Calculated properties

[HSEsol+SOC] WRuGe2(110) surface (space group Fm-3m, No. 225), film 4.3 angstroms in thickness: theoretical band gap = 0.00 eV
[r²SCAN+SOC] V3PtN(100) surface (space group C2/m, No. 12), film 13.2 angstroms in thickness: theoretical band gap = 0.00 eV
[HSE] ZnGeN2(11-20) surface (space group R3m, No. 160), film 6.4 angstroms in thickness: theoretical band gap = 1.82 eV [measured: bulk ZnGeN2 (Pna21): band gap 3.42 eV (powder)]
[HSE] Pb3Sn2Se5(100) surface (space group Immm, No. 71), film 8.5 angstroms in thickness: theoretical band gap = 1.44 eV
[r²SCAN+rVV10] FeNb2S6 (space group C2/m): theoretical band gap = 0.00 eV
[vdW-DF] NbRuAu(100) surface (space group Cmcm, No. 63), film 6.1 angstroms in thickness: theoretical band gap = 0.00 eV
[HISS+SOC] AgBiSF2(100) surface (space group Cmcm, No. 63), film 7.6 angstroms in thickness: theoretical band gap = 3.90 eV
[HSE] CaMg2Zn9(100) surface (space group C2/m, No. 12), film 8.5 angstroms in thickness: theoretical band gap = 0.00 eV
[HSE] SrPd2In (space group P63/mmc, No. 194): theoretical band gap = 0.00 eV
[HSE] Mg3Al2SiO8 (space group Cm, No. 8): theoretical band gap = 5.34 eV
[HSE] LaCu3P2(100) surface (space group C2/m, No. 12), film 13.2 angstroms in thickness: theoretical band gap = 0.00 eV
[r²SCAN] CaS2O6 (space group R3, No. 146), atomically thin sheet, 2 layers thick: theoretical band gap = 6.46 eV
[HSE] MoCoGe (space group Pnma), (001) surface, 3.5 Å film: theoretical band gap = 0.00 eV
[DFT-LDA] BiSb2GaSe6 (space group Cm, No. 8), atomically thin sheet, 1L: theoretical band gap = 0.47 eV
[HSE] SrPt2CuSi2(10-10) surface (space group P-3m1, No. 164), film 3.6 angstroms in thickness: theoretical band gap = 0.00 eV
[HSEsol] Ga3NP2(010) surface (space group Imm2, No. 44), film 5.5 angstroms in thickness: theoretical band gap = 1.32 eV
[HSE] VMo (space group P4/nmm), (110) surface, 10.8 Å film: theoretical band gap = 0.00 eV
[HSE] Sc2SnN (space group R-3m, No. 166): theoretical band gap = 0.00 eV
[DFT-LDA] Sr2Pd2Ga(100) surface (space group Immm, No. 71), film 6.5 angstroms in thickness: theoretical band gap = 0.00 eV
[HISS] Au2Ag8In (space group C2/m, No. 12): theoretical band gap = 0.00 eV
[MVS] ScHfIrPd(110) surface (space group F-43m, No. 216), film 4.6 angstroms in thickness: theoretical band gap = 0.00 eV
[PBEsol+DMFT] ScNbSi (space group P4/nmm, No. 129): theoretical band gap = 0.00 eV
[GGA-PBEsol] Li4CuNCl2(100) surface (space group Immm, No. 71), film 9.0 angstroms in thickness: theoretical band gap = 0.00 eV
[HSE06+D3(BJ)] 1T-PdSe2 (space group P-3m1): theoretical band gap = 0.00 eV [measured: PdSe2 (layered pentagonal, Pbca): band gap 0.5 eV (optical transmission and reflection)]